Simulation summary

* Co₂Cu intermetallic (space group I4/mcm), at a pressure of 12 GPa: PBE magnetization M 1.10 μ_B/atom
* Pt₃Fe intermetallic (space group P4/mmm), +1.2% (001) biaxial strain: LDA (VWN) magnetization M 0.00 μ_B/atom [experimental value: unstrained Pt3Fe (disordered, Fm-3m): saturation moment per atom = 1 μB (disordered by plastic deformation, 24.9 at.% Fe)]
* hexagonal pentavanadium trisilicide: RPBE magnetization M 0.14 μ_B/atom
* SbVSe₄ (space group P-6m2), uniaxial strain ε = +1% along [11-20]: LDA magnetization M 0.14 μ_B/atom
* diiron phosphide (space group Fm-3m), lattice parameters set to Ir₂P values: PBE magnetization M 0.96 μ_B/atom [experimental value: Fe2P (P-62m): net moment = 0.98 μB/atom (by magnetisation measurements, on a single crystal)]
* Eu2Ni12Ga5 (space group R-3m): PBE+U magnetization M 0.71 μ_B/atom
* cobalt platinum nickel silicide (Co₃PtNiSi₅) (space group P4mm): PBEsol magnetization M 0.15 μ_B/atom
* manganese silver oxide (Mn₂Ag₅O₆) (space group P-31m): PBE+U magnetization M 0.54 μ_B/atom
* CoCu (space group P63/mmc): PBEsol magnetization M 0.77 μ_B/atom
* magnesium iron chromium oxide (MgFeCr₄O₈) (space group Imm2): r2SCAN magnetization M 0.29 μ_B/atom
* vanadium tin sulfide (VSnS₄) (space group P-3m1): LDA magnetization M 0.17 μ_B/atom
* corundum V2O3 (space group R-3c), at 15 GPa: LDA magnetization M 0.36 μ_B/atom